Calculated properties

crystal  symmetry  case  method  remark  result  experiment
BaCaTi2O6  Fm-3m  -  r2SCAN+SOC  -  volume 12.1 Å³ per atom  -
Na5FeF8  R-3m  -  r2SCAN meta-GGA  -  magnetic moment 0.36 Bohr magnetons per atom  -
In2YAlN4  Cm  -  RPBE  -  hole effective mass (harmonic mean over directions) 1.935 m_e  -
Ta2O5  Pmmn  +0.75% biaxial strain in the (010) plane  CHGNet 0.3.0 (machine-learned potential)  -  volume 14.3 Å³ per atom  unstrained Ta2O5 (Pmmm): volume 12.73 Å³/atom (diffraction)
CdHgBeTe3  P3m1  uniaxial strain ∥ [1-100]: -0.75%  RPBE  -  calculated Eg (direct) 0.639 eV  -
Pt3S2Se4  C2/m  uniaxial strain ∥ [010]: -2.4%  rev-vdW-DF2  -  distance from S to its farthest first-shell neighbor 2.411 Å; average transverse strain 1.263 %  -
silicon (Si)  -  -  rVV10  -  volume 20.6 Å³ per atom  volume 20.02 Å³/atom (diffraction)
Hf5SiN8  F-43m  -  DFT (PBE)  -  volume 12.5 Å³ per atom  -
TiTaO4  P-4m2  constrained to the ScTaO4 lattice  DFT (PBE)  -  magnetic moment 0.15 Bohr magnetons per atom  -
Ga3Al3As5P  P3m1  -  HSE03  -  calculated Eg (direct) 1.362 eV  -
MnZnSSe  Cm  -  DFT-LDA  -  CBM effective mass 0.19 m_e  -
HfTiGe2  Pmma  under biaxial strain of +1.5% in the (001) plane, other dimensions fixed  DFT (PBE)  -  mean nearest-neighbor separation 2.743 Å; d_min(Hf–first shell) 2.743 Å; distance from Hf to its farthest first-shell neighbor 2.743 Å  -
Ag3Ti5  Amm2  -  DFT (PBEsol)  doubtful  DOS within ~0.2 eV of EF 1.035 states/eV per atom  -
PtMnO4  Cmmm  -  DFT (PBE)  -  magnetic moment 0.52 Bohr magnetons per atom  -
Mg2MnMoO6  P21/c  -  PBE+U  -  magnetic moment 0.50 Bohr magnetons per atom  -
InSb2AlN4  P-4m2  -  r2SCAN meta-GGA  -  volume 15.5 Å³ per atom  -
K2La2Sb2O  Imm2  -  DFT (PBE)  -  formation enthalpy -1.29 eV/atom  -
copper(I) tetrachloroaluminate (CuAlCl4)  P2/m  uniaxial strain ∥ [100]: -2.4%  PBE+D4  doubtful  hole effective mass (harmonic mean over directions) 4.140 m_e  -
ZnGaS2Cl  P2/m  -  revPBE  doubtful: it includes the strain energy of another functional's geometry  formation enthalpy -0.47 eV/atom  -
BFN (Ba2FeNbO6)  P4/mmm  -  AM05+U  not the ground state  magnetic moment 0.50 Bohr magnetons per atom  -
Ir2RhNiAl4  P4mm  -  DFT (PBEsol)  -  DOS within ~0.2 eV of EF 0.417 states/eV per atom  -
SbFeO3  R3c  ferromagnetic configuration  LAK  -  magnetic moment 1.00 Bohr magnetons per atom  -
cubic BaMoO3  -  pressurized to 20 GPa  PW91+U  -  volume 12.3 Å³ per atom  -
SnZnS2  R3m  -  DFT-LDA  -  formation enthalpy -0.53 eV/atom  -